We ran r2SCAN+rVV10 on TlSr2AsTe4 (Cm) and found that its volume per atom is 35 Å3/atom.
When paratellurite (TeO2) is calculated with DFT-r2SCAN (remark: without LO-TO splitting), the highest phonon wavenumber at q = 0 (without LO–TO splitting) is 779 cm^-1. As measured, it has a highest zone-centre phonon of 786 cm⁻¹ (single crystal, 85 K, Raman scattering).